Simulation summary

crystal, symmetry, case, experiment, method, remark, result
WSSe, P3m1, "nanosheet, 4 layers thick", -, DFT (LDA), doubtful, work function 4.68 eV
InGa4PSb4, Cm, -, -, SevenNet-0 (machine-learned potential), -, energy of formation -0.15 eV/atom
Zr₃Ni₃Sb₄, I-43d, "neutral antimony self-interstitial, 40-atom supercell, elemental reference states", -, MACE-MPA-0 (machine-learned potential), -, defect formation energy 3.83 eV
(11-20)-oriented GaAlAsSb surface, P3m1, 8.5-Å-thick slab, -, DFT (LDA), -, ionization energy 5.29 eV
Ga₄AlP₄As, Cm, -, -, DFT (LDA), doubtful: it includes the strain energy of another functional's geometry, energy of formation -0.41 eV/atom
Be3ZnO4, Amm2, "neutral Zn vacancy, 32-atom cell, from the pure elements", -, DFT-PBE, -, defect formation energy 4.56 eV
ZrTiInC, P-6m2, "neutral interstitial nitrogen atom, 32 atoms per supercell", -, DFT-PBE, -, density of states within about 0.4 eV of the Fermi level 0.380 states/eV per atom
ZrAsBr, P3m1, -, -, DFT (LDA), -, mean electron mass 0.76 m_e
Ga₂AlPAs₂, I-4m2, -, -, DFT-PBE, -, hole mass (harmonic mean over directions) 0.179 m_e
InBAs2, R3m, "(11-20) surface, 5.7 Å film", -, revPBE+D3(BJ), -, electron affinity 3.76 eV
scandium oxysulfide (Sc₂O₂S), P6₃/mmc, "neutral sulfur self-interstitial, 30-atom supercell, elemental reference states", -, optB88-vdW, doubtful: it includes the strain energy of another functional's geometry, defect formation energy 3.97 eV
krutaite (copper diselenide), -, "(001) face, 9.0-Å-thick slab", "bulk CuSe2 (Pa-3): band gap = 0 eV (a metal, no gap)", DFT-PBE, -, computed band gap 0.00 eV
(010)-oriented GeSiO₄ surface, Cmmm, 12.3-Å-thick slab, -, DFT-PBEsol, -, computed band gap 2.22 eV
Si₅C₄Ge, I-4, "neutral antisite germanium on the silicon sublattice (4-fold site), 40-atom supercell, elemental reference states", -, PET-MAD-S 1.6 (machine-learned potential), -, defect formation energy 1.16 eV
(10-10)-oriented HfZr surface, R-3m, 3.7-Å-thick slab, -, DFT-PBE, -, work function 3.76 eV
PtTe, R-3m, "nanosheet, 2 layers thick", -, rev-vdW-DF2, -, density of states within about 0.2 eV of the Fermi level 0.499 states/eV per atom
Ge₅Si, P3m1, "neutral antisite silicon on the germanium sublattice (site 2 of 5), 24-atom host supercell, Ge-rich regime", -, AM05, -, defect formation energy -0.11 eV
tungsten disulphide (WS₂), -, "molybdenum at the tungsten position in a sheet, 1 in every 12 substituted", -, PET-OMat-S (machine-learned potential), -, substitution energy -0.21 eV
CSi₉, I-4m2, "phosphorus at the silicon position (site 1 of 5), 1 in every 45 substituted", -, DFT-PBE, -, lattice constant a 3.727 Å; lattice constant c 26.27 Å; mean distance from the doped site to its 4 nearest neighbours 2.377 Å; change in volume per atom 0.361 %
MgAu₂Al, P6₃/mmc, "tin at the aluminum position, 1 in every 8 substituted", -, DFT-r2SCAN, -, density of states within about 0.4 eV of the Fermi level 0.208 states/eV per atom
MgCo6Si2Ge4, P-6m2, -, -, DFT-r2SCAN, -, density of states within about 0.4 eV of the Fermi level 0.410 states/eV per atom
cubic cesium silver indium chloride, -, -, "volume = 28.68 Å³/atom (213 K, diffraction)", revPBE, -, volume 32.5 Å³/atom
YGaIn₄N₆, P-3m1, -, -, DFT-PBEsol, doubtful: the cell and its end members may not have kept one structure, energy of mixing from YIn2N3 and GaIn2N3 in the P-3m1 structure 22.49 meV/atom
(100)-oriented Si₂CGe surface, Pmn2₁, 10.1-Å-thick slab, -, DFT-PBEsol, -, ionization energy 4.85 eV